Computed values

Ti2Zn2Al [I4/mmm, No. 139] by r2SCAN -> enthalpy of formation -0.32 eV/atom
Hf2Ni2Pd (112) [I4/mmm, No. 139], no spin by r2SCAN -> E_vac − E_F 3.81 eV
CaTi2SnO6 [Amm2, No. 38] by HSE06 -> minimum direct CB1–CB2 splitting near the CBM (HSE06, up to 5 eV) 1.05 eV
SrAg2SiS4 [I222, No. 23] by HSE06 -> calculated E_g^dir 2.09 eV
CuIn3Se5 [P1] by HSE06 -> enthalpy of formation -0.62 eV/atom
SrCd2Cl6 [Pbcn, No. 60] by r2SCAN -> mass density 3.72 g/cm3, energy relative to competing phases 18 meV/atom, energy of cohesion 3.15 eV/atom
Hg2ZnSe3 [Cc], interstitial Fe by the study of a defect (r²SCAN+rVV10, against HSE06's band edges) -> defect formation energy for a midgap Fermi level, minimized over the allowed atomic chemical potentials 0.62 eV, ΔE_f of the interstitial (E_F at mid-gap, μ of the pure element) 0.36 eV
chalcopyrite AgAlSe2 [I-42d] by HSE06 -> average volume per atom 24.8 Å³ per atom [expt.: volume 23.83 Å³/atom (diffraction)]
La3CoSn7 [Amm2, No. 38] by r²SCAN+rVV10 -> bulk modulus B_0 68 GPa
BaRuO4 [P2_1/c, No. 14] by r2SCAN -> average volume per atom 17.2 Å³ per atom
CdSbO2F [P2_1/c, No. 14] by HSEsol -> net magnetic moment μ 0.00 Bohr magnetons per atom
BaGaAlSe4 (310) [P4/nbm, No. 125] by r²SCAN+rVV10 -> surface energy 0.49 J/m²
CeCr2Al20 [Fd-3m, No. 227] by r2SCAN -> net magnetic moment μ 0.13 Bohr magnetons per atom
K3As2Te4 (011) [P2_1/c, No. 14] by r2SCAN -> surface energy 0.17 J/m²
CaCo7B16O32 [C2] by r²SCAN+U -> net magnetic moment μ 0.05 Bohr magnetons per atom
Ba3Pd2Zn3 [Cmcm] by r2SCAN -> enthalpy of formation -0.45 eV/atom
PtTl (20-21) [P6_3/mmc, No. 194] by RPBE -> E_vac − E_F 4.16 eV
Gd2GaSn [Amm2, No. 38] by r2SCAN -> average volume per atom 26.4 Å³ per atom
ErB2C2 [P4/mbm, No. 127] by r2SCAN -> mass density 7.14 g/cm3, energy relative to competing phases -25 meV/atom, electronic DOS g(E_F) 0.17 per eV per atom
ZrMoN [P4/nmm, No. 129] by r²SCAN, Reuss's bound at 300 K -> r2SCAN Reuss-averaged bulk modulus at 300 K 249.3 GPa
Ti2Rh6B (111) [Fm-3m, No. 225] by r2SCAN -> E_vac − E_F 5.20 eV
ordered AlSb0.5P0.5 (102) [I-42d, No. 122] by the study of adsorption in HSE06+D4 (starting from r²SCAN+rVV10's structures) -> energy change on oxygen adsorption using the HSE06 hybrid functional with Grimme's D4 dispersion 0.08 eV, energy change on sulfur adsorption using the HSE06 hybrid functional with Grimme's D4 dispersion -0.62 eV, HSE06-D4 adsorption energy of O relative to that of S 0.697 eV
Pb4Sn11VTe16 (11-1) [Cm, No. 8] by r²SCAN+rVV10 -> surface energy 0.41 J/m²
Sr15Cu8PdO24 [C2] by r²SCAN+U -> average volume per atom 14.3 Å³ per atom